{"compound": "TiSb₃P", "space_group": "Pm, no. 6", "method": "LDA", "average volume per atom [Å3/atom]": 23}
{"compound": "Ti2V3N5", "space_group": "P-6m2", "method": "SevenNet-l3i5 (machine-learned potential)", "average volume per atom [Å3/atom]": 9}
{"compound": "Hf₅Ge₃", "space_group": "P6₃/mcm, no. 193", "system": "at 16 GPa", "method": "PBEsol", "average volume per atom [Å3/atom]": 17}
{"compound": "Ti₂Br₅F", "space_group": "Amm2, no. 38", "method": "r2SCAN+D3(BJ)", "average volume per atom [Å3/atom]": 27}
{"compound": "SrPtCuGa₂", "space_group": "P4/nmm, no. 129", "system": "biaxial ε_∥ = +0.5%, (001) plane", "method": "r2SCAN", "average volume per atom [Å3/atom]": 19}
{"compound": "ScBi3Sb2Te9", "space_group": "P3m1", "method": "rev-vdW-DF2", "average volume per atom [Å3/atom]": 33}
{"compound": "CsVCl6", "space_group": "F-43m", "method": "r2SCAN", "average volume per atom [Å3/atom]": 33}
{"compound": "CuInTe₂", "space_group": "Pmn2₁, no. 31", "system": "biaxial ε_∥ = +1.5%, (001) plane", "experimental value": "unstrained CuInTe2 (I-42d): volume = 29.33 Å³/atom (diffraction)", "method": "HSE06", "average volume per atom [Å3/atom]": 31}
{"compound": "dimorphite (As₄S₃)", "space_group": "Pnma, no. 62", "system": "at 1 GPa", "experimental value": "As4S3 (Pnma) at ambient pressure: volume = 26.28 Å³/atom (diffraction)", "method": "CHGNet 0.3.0+D3(BJ) (machine-learned potential)", "remark": "doubtful: it relaxed to a cell whose proportions differ from the given one's by over 8%", "average volume per atom [Å3/atom]": 21}
{"compound": "TiWMn₄", "space_group": "F4̄3m, no. 216", "method": "r2SCAN-L", "average volume per atom [Å3/atom]": 12}
{"compound": "TiWAs", "space_group": "P6̄2m, no. 189", "method": "LAK", "average volume per atom [Å3/atom]": 16}
{"compound": "NiMo₅", "space_group": "Cmmm, no. 65", "method": "HISS", "average volume per atom [Å3/atom]": 15}